Compound & Space group & System & Functional & Remark & Result & observed \\
\hline
Fr2KYBr6 & Fm-3m & neutral K-on-Fr antisite, 40-atom cell & DD-r2SCANH & - & calculated largest energy gap near the Fermi level 6.861 eV; calculated HOMO-LUMO gap 6.861 eV & - \\
Mg$_{2}$Ga intermetallic & P6$_{3}$/mmc & (0001) slab, d$_{slab}$ = 21.6 Å & HSE12 & - & work function Φ 3.77 eV & - \\
Ni$_{2}$SeTe$_{2}$(001) slab & P-1 & d$_{slab}$ = 5.0 Å & r2SCAN+rVV10 & - & calculated E$_{gap}$ 0.00 eV & - \\
Cs$_{2}$Tl$_{3}$Cl$_{5}$ (cesium thallium chloride) & C2/m & (010) slab, d$_{slab}$ = 4.6 Å & DFT (PBEsol) & - & specific surface energy 0.10 J m-2 & - \\
HfZr$_{2}$N (hafnium zirconium nitride) & Cmc2$_{1}$ & (100) slab, d$_{slab}$ = 6.4 Å & DFT (r2SCAN) & - & work function Φ 3.12 eV & - \\
GaGeN$_{2}$Ti$_{4}$(11-20) slab & P-6m2 & d$_{slab}$ = 6.0 Å & DFT (PBEsol) & - & density of states within about 0.2 eV of the Fermi energy 0.618 states/eV per atom & - \\
MgCuO2 & Cmme & Au substituting for Cu, 1 in 8 & vdW-DF-cx & - & density of states within about 0.4 eV of the Fermi energy 0.253 states/eV per atom & - \\
RuAl$_{2}$ intermetallic & I4/mmm & $\mathrm{Na_{Ru}}$, substituted fraction x = 1/9 & DFT (r2SCAN) & - & unit-cell parameter a 3.142 Å; cell length c 8.537 Å; mean distance between the dopant and its 14 nearest neighbours 2.835 Å; lattice volume change on a per-atom basis 2.404 % & - \\
Cd$_{7}$S$_{5}$Se$_{2}$ & I-4m2 & neutral $\mathrm{V_{Cd}}$ (site 1 of 4), 28 atoms/cell & DD-RSH-CAM & doubtful: the moment doesn't fit the electron count, so bands are partly filled on this k-mesh & calculated largest energy gap near the Fermi level 1.303 eV; calculated HOMO-LUMO gap 0.000 eV; net spin magnetisation per cell 1 μB; highest spin moment of any atom 0.368 μB & - \\
HfTa3C4 & Cmmm & neutral C vacancy (next to 1 Hf and 5 Ta), 32-atom cell, from the pure elements & SevenNet-0 (machine-learned potential) & - & E$_{form}$ 0.97 eV & - \\
wurtzite AlAs & - & neutral $\mathrm{V_{As}}$, 48 atoms/cell & hybrid DFT (HSE06) & - & calculated largest energy gap near the Fermi level 1.205 eV; calculated HOMO-LUMO gap 0.603 eV; net spin magnetisation per cell 1 μB; highest spin moment of any atom 0.128 μB & undoped AlAs (F-43m): band gap = 2.16 eV \\
KCdAs (potassium cadmium arsenide) & P4/nmm & (100) slab, d$_{slab}$ = 6.8 Å & DFT (PBEsol) & - & calculated minimum direct band gap 0.269 eV & - \\
NpRu$_{2}$Si$_{2}$ (neptunium ruthenium silicide) & I4/mmm & (100) slab, d$_{slab}$ = 6.2 Å & DFT (r2SCAN) & - & magnetic moment per atom 0.80 μB per atom & - \\
HfSe2 & Pca21 & - & hybrid DFT (HSE06) & - & calculated E$_{gap}$ 1.53 eV & HfSe2 (CdI2 type, P-3m1): band gap = 1.13 eV (indirect, optical absorption) \\
La2Cu3MnGe4 & C222 & Si substituting for Ge (site 1 of 3), 1 in 12 & MACE-MPA-0 (machine-learned potential) & - & energy of substitution -0.01 eV & - \\
Ge$_{5}$Si$_{2}$ & Imma & neutral $\mathrm{V_{Si}}$, in the silicon-rich limit, using a cell of 28 atoms & r2SCAN+SOC & doubtful: a label or description may not fit the structure that was computed & E$_{form}$ 2.69 eV & - \\
Mg$_{3}$Y$_{2}$ intermetallic & P4/mmm & - & DFT (r2SCAN) & - & unit-cell parameter a 3.765 Å; cell length c 18.82 Å & - \\
Cs$_{2}$La$_{2}$SSe$_{3}$ & P3m1 & $\mathrm{As_{Se}}$ (site 2 of 3), 8.33% As substitution & SCAN+rVV10 & - & net spin magnetisation per cell 1.001 μB; highest spin moment of any atom 0.332 μB & - \\
Cs$_{2}$KCrBr$_{6}$ (cesium potassium chromium bromide) & Fm-3m & (110) slab, d$_{slab}$ = 15.7 Å & HSE12 & - & highest spin moment of any atom 3.037 μB & - \\
ScCo4Sn2Ge4 & I-42m & (001) surface, 12.4 Å film & r2SCAN+rVV10 & - & density of states within about 0.2 eV of the Fermi energy 0.557 states/eV per atom & - \\
Y3NiAl3Ge2 & P31m & neutral Ge-on-Al antisite, 27-atom cell & MS-B86bl & - & density of states within about 0.4 eV of the Fermi energy 0.422 states/eV per atom & - \\
Ta$_{2}$TiO$_{6}$ (tantalum titanium oxide) & P4$_{2}$/mnm & - & DFT (PBEsol) & doubtful & frequency of the lowest Γ-point optical mode (negative values denote imaginary frequencies) 62.87 1/cm & - \\
Al$_{6}$Co$_{6}$Li$_{6}$Nb$_{4}$TaV & P1 & - & DFT (r2SCAN) & - & calculated E$_{gap}$ 0.20 eV & - \\
Fe$_{3}$Co$_{4}$ intermetallic & - & film with its surfaces parallel to the (001) planes, film thickness ~10 Å, {100}-oriented with respect to the parent cubic axes, Ni in place of the outermost Co & hybrid DFT (HSE06) & doubtful: the cells may be in different spin or electronic states, so their differences needn't come from the stated change & magnetic moment per atom 2.25 μB per atom & - \\
SrTa$_{4}$O$_{11}$ (strontium tantalum oxide) & P6$_{3}$22 & $\mathrm{Nb_{Ta}}$ (site 2 of 2), substituted fraction x = 1/8 & DFT (PBEsol) & - & calculated largest energy gap near the Fermi level 3.405 eV; calculated HOMO-LUMO gap 3.405 eV & - \\
Pb$_{4}$S$_{3}$Se(010) slab & Pmmn & d$_{slab}$ = 9.0 Å & hybrid DFT (HSE06) & - & calculated E$_{gap}$ 1.47 eV & - \\
Hf2CoAl8 & P4/mmm & Ti substituting for Hf, 1 in 8 & DFT (r2SCAN) & - & energy of substitution 0.11 eV & - \\
Ba4Zn3 & R-3m & neutral Ba vacancy (7-fold site), 28-atom cell, Zn-rich & MACE-MPA-0 (machine-learned potential) & - & E$_{form}$ 1.22 eV & - \\
Sc3SiSe & P21/m & (100) surface, 14.9 Å film & r2SCAN+rVV10 & - & work function Φ 3.10 eV & - \\
Pd$_{5}$BiSe$_{2}$ (palladium bismuth selenide) & I4/mmm & nanosheet, thickness 1 layer & r2SCAN+SOC & - & density of states within about 0.2 eV of the Fermi energy 0.549 states/eV per atom & - \\
CdHg$_{8}$S$_{4}$Se$_{6}$Zn & C222 & - & hybrid DFT (HSE06) & doubtful: it includes the strain energy of another functional's geometry & enthalpy of mixing ΔH$_{mix}$ from the I-4m2 end members CdHg$_{4}$S$_{2}$Se$_{3}$ and ZnHg$_{4}$S$_{2}$Se$_{3}$ -2.483 meV/atom & - \\
Ti$_{3}$Nb intermetallic & Amm2 & (010) slab, d$_{slab}$ = 7.9 Å & DFT (r2SCAN) & - & specific surface energy 1.93 J m-2 & - \\